Compound	Space group	Case	Theory	Remark	Result	lab value
In3GaAl4As8	Pm, no. 6	-	DD-r2SCANH	-	theoretical maximum bandgap in the neighbourhood of the Fermi energy 1.726 eV; theoretical highest occupied to lowest unoccupied eigenvalue gap 1.726 eV	-
lithium indium tungstate	C2/c, no. 15	substitutional Zn on the Li site, 1 in 4	HSE06 hybrid DFT	doubtful: it includes the strain energy of another functional's geometry	ΔE_sub 2.93 eV	-
Hf2MnCo3	P63/mmc, no. 194	substitutional Zr on the Hf site, 1 in 12	DFT (PBEsol)	not the ground state	ΔE_sub 0.16 eV	-
Co4V2Si3Ge	Amm2, no. 38	-	r2SCAN meta-GGA	-	ΔH_f -0.18 eV per atom	-
EuGe2-type barium disilicide	-	neutral interstitial C atom, 27-atom cell	HSE06 hybrid DFT	-	density of electronic states g(E) within roughly 0.4 eV on either side of the Fermi level 0.285 states/eV per atom	-
Mn2FeCo	I-4m2, no. 119	-	SevenNet-0 (machine-learned potential)	-	volume 10.7 Å^3/atom	-
CsHgInCl6	P312	-	PET-OMat-S (machine-learned potential)	-	min. optical phonon freq. at Γ (imag. as negative) 35.07 cm-1	-
V11Mo	Immm, no. 71	neutral vanadium vacancy (site 4 of 5), 24-atom cell	HSEsol	-	density of electronic states g(E) within roughly 0.4 eV on either side of the Fermi level 1.079 states/eV per atom	-
Zr2N2O	I4/mmm	-	HSE06 hybrid DFT	-	ΔH_f -2.27 eV per atom	-
alpha-PbO2-type SnO2	Pbcn	W substituting for Sn, 1 in 8	r2SCAN meta-GGA	-	theoretical maximum bandgap in the neighbourhood of the Fermi energy 2.380 eV; theoretical highest occupied to lowest unoccupied eigenvalue gap 0.000 eV	SnO2 (Pbcn): band gap 3.74 eV (film, optical transmission)
MgZnHg2SeTe3	Pmm2	-	MACE-MPA-0 (machine-learned potential)	-	volume 32.9 Å^3/atom	-
CmO2	Fm-3m, no. 225	(110) face, 9.5 Å film	r2SCAN meta-GGA	doubtful: it includes the strain energy of another functional's geometry	surface energy σ 1.23 J/m^2	-